Compound & Symmetry & Functional & Remark & Volume [Å³/atom] & expt. \\
\hline
YCo3B2 & P6/mmm & rVV10 & - & 11.0 & volume 11.11 Å³/atom (diffraction) \\
σ-AlTa$_{2}$ & P4$_{2}$/mnm, #136 & AM05 & - & 16.6 & - \\
YbKSiS$_{4}$ & P2$_{1}$, #4 & r2SCAN+D3 & - & 23.8 & volume 24.10 Å³/atom (298 K, diffraction) \\
ZrCl$_{4}$ & P2/c, #13 & BEEF-vdW & - & 30.8 & volume 27.82 Å³/atom (diffraction) \\
Ti4Ni2O & Fd-3m & DFT-r2SCAN & - & 12.8 & volume 12.98 Å³/atom (diffraction) \\
magnetoplumbite-type Fe$_{12}$SrO$_{19}$ & - & DFT-PBEsol & - & 9.2 & volume 10.81 Å³/atom (293 K, diffraction) \\
Sn$_{2}$Rh & I4/mcm, #140 & AM05 & - & 19.3 & volume 19.37 Å³/atom (diffraction) \\
CeS & Fm$\bar{3}$m, #225 & r2SCAN+rVV10 & - & 24.1 & volume 24.11 Å³/atom (diffraction) \\
Pt$_{3}$Er & Pm$\bar{3}$m, #221 & DFT-PBEsol & - & 16.4 & volume 16.63 Å³/atom (diffraction) \\
VAgCs$_{2}$S$_{4}$ & Fddd, #70 & r2SCAN+rVV10 & - & 30.3 & volume 30.87 Å³/atom (diffraction) \\
Be & P6$_{3}$/mmc, #194 & OFR2 & - & 8.0 & volume 8.11 Å³/atom (diffraction) \\
B2 IrY & Pm$\bar{3}$m, #221 & HSE06+D3 & - & 18.9 & volume 19.65 Å³/atom (diffraction) \\
fluorite TbO$_{2}$ & - & PET-OMat (a learned potential that was trained on PBE), at its own relaxed structure and not DFT's & in space group I4/mmm & 13.6 & volume 11.85 Å³/atom (diffraction) \\
rocksalt TiC & Fm$\bar{3}$m, #225 & PBE0 & - & 10.0 & volume 10.13 Å³/atom (diffraction) \\
Zn3In2S6 & P3m1 & DFT-HSE06 & - & 21.8 & volume 22.29 Å³/atom (diffraction) \\
α-Cd$_{3}$As$_{2}$ & I4$_{1}$/acd, #142 & HSE06+D3 & - & 24.7 & volume 25.36 Å³/atom (100 K, diffraction) \\
LBO (LiB$_{3}$O$_{5}$) & - & vdW-DF2 & - & 9.2 & volume 8.98 Å³/atom (123 K, diffraction) \\
rocksalt YbS & Fm$\bar{3}$m, #225 & DFT-r2SCAN & - & 21.4 & volume 22.87 Å³/atom (diffraction) \\
rocksalt NaF & Fm$\bar{3}$m, #225 & RPBE & - & 14.0 & volume 12.44 Å³/atom (303 K, diffraction) \\
Cs2HgSe2 & Pbam & DFT-PBEsol & - & 39.7 & volume 39.83 Å³/atom (100 K, diffraction) \\
Au$_{2}$Sc & I4/mmm, #139 & PBE+D3 & - & 17.9 & - \\
D023 HfAl3 & I4/mmm & DFT-r2SCAN & - & 16.9 & - \\
AuCdCsS$_{2}$ & Cmme, #67 & r2SCAN+D4 & - & 28.1 & volume 27.93 Å³/atom (diffraction) \\
CrPdO$_{2}$ delafossite & - & MS2 & - & 11.1 & - \\
AuYGe & P6$_{3}$mc, #186 & B3LYP & - & 21.8 & volume 20.52 Å³/atom (diffraction) \\
V$_{2}$NaO$_{4}$ & C2/c, #15 & B3LYP & - & 12.1 & volume 11.58 Å³/atom (293 K, diffraction) \\
AuCl$_{3}$ & P2$_{1}$/c, #14 & PBE+D3 & - & 26.7 & volume 26.81 Å³/atom (diffraction) \\
columbite-type Nb$_{2}$MgO$_{6}$ & - & DFT-PBE & - & 11.7 & volume 11.31 Å³/atom (diffraction) \\
Ni3S4 & Fd-3m & PBE+D3 & D3 may have made this false & 14.7 & volume 15.10 Å³/atom (diffraction) \\
1T-TiS$_{2}$ & - & BEEF-vdW & - & 21.2 & volume 19.14 Å³/atom (diffraction) \\
GdK$_{3}$F$_{6}$ & P2$_{1}$/c, #14 & r2SCAN+D3 & - & 18.5 & - \\
Ni2VGa & Fm-3m & B3LYP & - & 12.3 & volume 12.23 Å³/atom (diffraction) \\